crystal; space group; system; theory; remark; result; measured
rock-salt PbTe; Fm-3m; neutral Te vacancy, 32-atom cell; HSE06@PBE; -; "calculated largest energy gap near the Fermi level 0.360 eV; calculated E_LUMO − E_HOMO 0.360 eV"; undoped PbTe (Fm-3m): band gap 0.19 eV (12 K)
carbon dioxide (CO2); P3_121, trigonal; -; RPBE+D3; -; "calculated largest energy gap near the Fermi level 6.375 eV; calculated E_LUMO − E_HOMO 6.375 eV"; -
Ge3Si3N8; Pm, monoclinic; substitutional gallium impurity at the silicon site (Ga(Si)) (site 2 of 3), 1 in 6; DFT-HSE06; -; "calculated largest energy gap near the Fermi level 3.969 eV; calculated E_LUMO − E_HOMO 0.000 eV; maximum local spin moment 0.233 μ_B"; -
GeSi6; Cm, monoclinic; -; PBE0@PBE; -; "calculated largest energy gap near the Fermi level 1.697 eV; calculated E_LUMO − E_HOMO 1.697 eV"; -
NiBrI; R3m, rhombohedral; -; PBE+D3(BJ); -; "calculated largest energy gap near the Fermi level 0.296 eV; calculated E_LUMO − E_HOMO 0.296 eV"; -
CsLaS2; R-3m, rhombohedral; -; DFT-r2SCAN; -; "calculated largest energy gap near the Fermi level 2.807 eV; calculated E_LUMO − E_HOMO 2.807 eV"; -
In4S5Se; C2, monoclinic; neutral selenium antisite on the sulfur site (Se(S)) (site 1 of 3), 40-atom cell; DFT-HSE06; doubtful: the k-points may have missed a band edge, or a crossing of bands; "calculated largest energy gap near the Fermi level 1.208 eV; calculated E_LUMO − E_HOMO 1.208 eV"; -
C; Fd-3m; B substituting for C, 1 in 54; DFT-r2SCAN; -; "calculated largest energy gap near the Fermi level 4.101 eV; calculated E_LUMO − E_HOMO 0.000 eV"; undoped C (diamond, Fd-3m): band gap 5.5 eV (300 K)
Y2ScAlO6; P-6m2, hexagonal; -; DFT-PBEsol; -; "calculated largest energy gap near the Fermi level 3.096 eV; calculated E_LUMO − E_HOMO 3.096 eV"; -
BaPbZr2O6; Pmm2, orthorhombic; neutral missing oxygen atom (v(O)) (2-fold site), 30-atom cell; DFT-PBEsol; -; "calculated largest energy gap near the Fermi level 1.502 eV; calculated E_LUMO − E_HOMO 0.809 eV"; -
MgCdTe2; R3m, rhombohedral; substitutional arsenic impurity at the tellurium site (As(Te)) (next to 3 Cd and 1 Mg), under +0.75% of biaxial strain in the (0001) plane ({111} on the underlying cubic axes), 1 in 14; DFT-r2SCAN; -; "calculated largest energy gap near the Fermi level 1.702 eV; calculated E_LUMO − E_HOMO 0.000 eV"; -
Ti2Pt2GeSi; P-4m2, tetragonal; substitutional gold impurity at the platinum site (Au(Pt)), 1 in 16; DFT-r2SCAN; doubtful: the moment doesn't fit the electron count, so bands are partly filled on this k-mesh; "calculated largest energy gap near the Fermi level 0.994 eV; calculated E_LUMO − E_HOMO 0.000 eV"; -